Q: What does DFT-r2SCAN give for a Ta₅Sb₄(110) slab (I4/m)?
A: The vacuum work function is 4.04 eV.

Experiment gives SrSeO3 (P21/m) a volume of 15.29 Å³/atom (295 K, diffraction).
Task: estimate the r²SCAN+rVV10 result for strontium selenite (P2₁/m).
Answer: volume per atom 15.0 Å³/atom

In experiments on SmNbO4 (C2/c), the band gap is 4.95 eV (monoclinic fergusonite, powder, UV-vis diffuse reflectance).
Task: estimate the DFT-HSE06 result for monoclinic samarium niobate (remark: 4f levels left out).
Answer: calculated band-gap energy 5.25 eV

Task: estimate the r²SCAN+rVV10 result for AgAuHg (P3m1).
Answer: volume per atom 18.5 Å³/atom

Task: estimate the DFT-r2SCAN result for La₃AlO₅ (P4/mmm).
Answer: polarised reflectance contrast ΔR at 633 nm 2 points, avg. imaginary dielectric constant from band-to-band transitions (800–2500 nm) 3.8, mean absorption cross section per unit volume of a small sphere in water at wavelengths from 700 to 1350 nm 16.8 μm² per μm³ and mean absorption cross section per unit volume of a small sphere in water at wavelengths from 400 to 700 nm 29.2 μm² per μm³

Q: What does DFT-r2SCAN give for LiYTi₂O₆ (Pmc2₁)?
A: The mass per unit volume is 4.41 g/cm3, the decomposition energy ΔEd (compound minus competing phases) is -7 meV/atom and the cohesive energy is 6.59 eV/atom.

Task: estimate the Boltzmann equation in PET-MAD, on a structure that the potential relaxed and DFT didn't result for La2Se3O9 (P63/m) (temperature: 300).
Answer: mean frequency-normalised phonon linewidth at 300 K from MLIP-based Boltzmann transport 9.08 %

Task: estimate the Boltzmann equation in r²SCAN result for PbZnO2 (Pbca) (temperature: 300).
Answer: average κL at 300 K (BTE, r2SCAN) 0.90 W/(m·K) and mode-averaged phonon linewidth normalized by frequency at 300 K with the r2SCAN meta-GGA 5.9 %

When B2F4 (P21/c) is measured, the density is 1.92 g/cm³ (monoclinic, calculated from unit cell).
Task: estimate the HSE06+D3 result for diboron tetrafluoride (P2₁/c).
Answer: calculated smallest direct gap 6.81 eV, mass per unit volume 1.94 g/cm3 and decomposition energy ΔEd (compound minus competing phases) 151 meV/atom

Task: estimate the DFT-r2SCAN result for a hexagonal osmium monoboride(112̄0) slab.
Answer: surface energy 3.57 J/m²

Task: estimate the DFT-r2SCAN result for ordered Sc₀.₁₂₅Al₀.₈₇₅N (P3m1).
Answer: K0 199 GPa

Q: What does r²SCAN+rVV10 give for Tl4WO5 (I4)?
A: The mass per unit volume is 10.17 g/cm3, the decomposition energy ΔEd (compound minus competing phases) is -6 meV/atom and the cohesive energy is 4.67 eV/atom.

Task: estimate the r²SCANh result for ThWO₅ (P1̄).
Answer: total (electronic + ionic) dielectric constant 29.7

Task: estimate the DFT-r2SCAN result for Fe₅AlS₈ (P3m1).
Answer: mass per unit volume 3.37 g/cm3, decomposition energy ΔEd (compound minus competing phases) 53 meV/atom, cohesive energy 4.24 eV/atom and DOS(EF) 0.58 per eV per atom

Q: What does DFT-HSE06 give for Mg₁₂SeS₂₂ (P3)?
A: The volume per atom is 19.3 Å³/atom.

Q: What does DFT-r2SCAN give for a LaY₃Rh₃PtSbTe₃(010) slab (Amm2)?
A: The surface energy is 1.11 J/m².

Task: estimate the DFT-r2SCAN result for VIrGe (F4̄3m).
Answer: magnetic moment per atom 0.00 μB/atom

Q: What does r²SCAN, harmonic give for Li₃Ni₇TiO₁₁ (Cm)?
A: The highest zone-centre mode frequency from r²SCAN, neglecting LO–TO splitting is 627 1/cm, the softest unstable phonon frequency calculated with the r2SCAN functional (negative, or 0 if there is none) is -364 1/cm, the lowest optical phonon frequency ω_opt(Γ) in r2SCAN (< 0 if imaginary) is 69 1/cm, the maximum phonon energy ħω_max (r²SCAN) is 679 1/cm and the r2SCAN minimum phonon frequency ω_min over cell-doubling modes (< 0 if imaginary) is -364 1/cm.

Q: What does DFT-r2SCAN give for Ra4Pb3Sn (Pmm2)?
A: The formation energy per atom is -0.68 eV/atom.

Q: What does r²SCAN+rVV10 give for the (111) surface of Ag2HgBr4 (Cmmm)?
A: The surface energy is 0.27 J/m².

Q: What does DFT-r2SCAN give for YCo2In (Fm-3m)?
A: The magnetic moment per atom is 0.00 μB/atom.

Task: estimate the DFT-r2SCAN result for Ag₂SiTe₃ (Cc).
Answer: volume per atom 30.4 Å³/atom

Q: What does DFT-HSE06 give for Sc2O3 (R-3c)?
A: The magnetic moment per atom is 0.00 μB/atom.

Task: estimate the DFT-r2SCAN result for aluminum diboride (P6/mmm).
Answer: √⟨v_F²⟩ 15.27 10⁵ m/s, ωp (E ∥ a) 8.41 eV, ħω_p,b 8.41 eV and c-axis plasma frequency 10.52 eV